{"formula": "KTlH₂F₄", "sg": "I422", "xc": "DFT (PBEsol)", "heat of formation [eV atom⁻¹]": -2.0}
{"formula": "Ag₄SnBi", "sg": "P4/mmm", "xc": "PET-OMat-S (machine-learned potential)", "polycrystalline shear modulus in the Voigt-Reuss-Hill approximation [GPa]": 9.97, "E_Hill [GPa]": 28.44, "C11 [GPa]": 67.09, "C12 [GPa]": 63.90, "C13 [GPa]": 58.53, "C33 [GPa]": 85.14}
{"formula": "Li₄Mg₃ZnAs₄", "sg": "P-43m", "xc": "PET-MAD-S 1.6 (machine-learned potential)", "vt (polycrystal) [km/s]": 3.509, "θD from elastic constants [K]": 432.1}
{"formula": "Nb₂AlC", "sg": "R3m", "xc": "PET-OMat-S (machine-learned potential)", "atomic volume [A^3/atom]": 15}
{"formula": "HfVAl₂", "sg": "P4/mmm", "xc": "hybrid DFT (HSE06)", "C13 [GPa]": 85.12, "C33 [GPa]": 204.0, "C44 [GPa]": 119.5, "Poisson's ratio from the Hill-averaged bulk and shear moduli": 0.247, "aggregate compressional wave velocity VP [km/s]": 5.722, "vt (polycrystal) [km/s]": 3.316}
{"formula": "Al₃PSb₂", "sg": "I-4m2", "case": "(110) plane strained biaxially by -1%", "xc": "DFT (PBEsol)", "remark": "without LO-TO splitting", "highest Γ-point phonon frequency [cm-1]": 381}
{"formula": "TaPd₃", "sg": "P6₃/mmc", "xc": "optB88-vdW", "heat of formation [eV atom⁻¹]": -0.4, "lab value": "TaPd3 (I4/mmm): formation enthalpy -144.4 kJ/mol (direct synthesis calorimetry at 1473 K)"}
{"formula": "MgGaAlO₄", "sg": "Imma", "xc": "DFT (r2SCAN)", "heat of formation [eV atom⁻¹]": -2.8}
{"formula": "Mg₃Zn₂Te₅", "sg": "I-4m2", "xc": "r²SCAN+D3(BJ)", "heat of formation [eV atom⁻¹]": -0.8}
{"formula": "CuSeO₃", "sg": "P-1", "case": "under 6 GPa pressure", "xc": "rVV10", "remark": "not the ground state", "maximum site-projected spin moment [μ_B]": 0.594, "lab value": "CuSeO3 (P21/c): ordered moment 0.73 μB (for Cu, the larger of two copper sites' moments, at 1.5 K, by neutron diffraction, on a powder and a single crystal)"}
{"formula": "Rb₂NaZrOF₅", "sg": "I4mm", "xc": "DFT (PBEsol)", "remark": "doubtful", "harmonic average of the effective mass of holes over crystal directions [mₑ]": 4.077}
{"formula": "TaNb₂S₆H₃", "sg": "Cm", "xc": "rVV10", "remark": "without LO-TO splitting", "highest Γ-point phonon frequency [cm-1]": 1398}